RuCo3Si8 [Cmmm], at 12 GPa
functional: r2SCAN
volume per atom: 12.4 Å³ per atom

orthorhombic InGa4P3Sb2 [Imm2, #44]
functional: MACE-MPA-0 (machine-learned potential)
volume per atom: 25.3 Å³ per atom

VAu2 [Cmcm]
functional: HSE06
remark: doubtful
volume per atom: 17.0 Å³ per atom
measured: volume 15.93 Å³/atom (diffraction)

orthorhombic ordered SrTe0.25Se0.75 [Imma, #74]
functional: r2SCAN
volume per atom: 32.7 Å³ per atom

tetragonal Ba3SrNi2P2O12 [P-4m2, #115]
functional: CHGNet 0.3.0 (machine-learned potential)
volume per atom: 12.0 Å³ per atom

monoclinic C8H10 [P2_1/c, #14], at 1 GPa
functional: r²SCAN+D3(BJ)
volume per atom: 7.8 Å³ per atom
measured: C8H10 (P21/c) at ambient pressure: volume 9.18 Å³/atom (160 K, diffraction)

orthorhombic LaTiO3 [Pnma]
functional: MACE-MPA-0 (machine-learned potential)
volume per atom: 12.5 Å³ per atom
measured: volume 12.52 Å³/atom (diffraction)

monoclinic AgCd2InS4 [Cm, #8]
functional: SCAN
volume per atom: 24.8 Å³ per atom

monoclinic Ba2Bi2O5 [P2_1/c, #14], at 4.5 GPa
functional: r2SCAN
volume per atom: 17.4 Å³ per atom

Ti2NbCo6Ni3 [R3m]
functional: HSE06
volume per atom: 11.3 Å³ per atom

rhombohedral Cd3Hg2SSe4 [R3m, #160], -1% uniaxial strain along [0001]
functional: r2SCAN
volume per atom: 28.4 Å³ per atom

tetragonal Cd4Ag4Bi3Sb [I4mm, #107]
functional: PET-OMAD-S (machine-learned potential)
volume per atom: 23.1 Å³ per atom

rhombohedral Ta5CN4 [R-3m, #166], at 1.5 GPa
functional: PBEsol
volume per atom: 10.5 Å³ per atom

monoclinic silicon monosulfide [C2/m, #12]
functional: LDA
volume per atom: 22.0 Å³ per atom

rutile-type tungsten dioxide, at 3 GPa
functional: OFR2
volume per atom: 10.9 Å³ per atom
measured: WO2 (P21/c) at ambient pressure: volume 11.09 Å³/atom (diffraction)

tetragonal LaFeSnN [P4/nmm, #129], spins ferromagnetic
functional: PBEsol
volume per atom: 17.8 Å³ per atom

Nb5Ag [Cmmm], +0.8% uniaxial strain along [001]
functional: r2SCAN
volume per atom: 17.8 Å³ per atom

orthorhombic La2GaTe [Cmcm, #63]
functional: r2SCAN
volume per atom: 31.6 Å³ per atom

tetragonal vanadium arsenide [I4_1md, #109]
functional: PET-OMAD-S (machine-learned potential)
volume per atom: 14.7 Å³ per atom

Zn2V3MnO8 [R-3m], +0.75% biaxial strain in the (0001) plane
functional: MACE-MPA-0 (machine-learned potential)
volume per atom: 11.3 Å³ per atom

monoclinic Ti2V6C4AsP3 [Cm, #8]
functional: PBEsol
volume per atom: 11.3 Å³ per atom

rhombohedral ordered YP0.8Sb0.2 [R-3m, #166], -3% biaxial strain in the (10-10) plane
functional: PET-OMAD-S (machine-learned potential)
volume per atom: 22.3 Å³ per atom

rhombohedral AlGa4NP4 [R3m, #160], -4.5% biaxial strain in the (0001) plane
functional: GFN1-xTB (tight binding)
volume per atom: 19.2 Å³ per atom

In3GaSb4 [I-42m], -1% uniaxial strain along [110]
functional: MS1
volume per atom: 33.4 Å³ per atom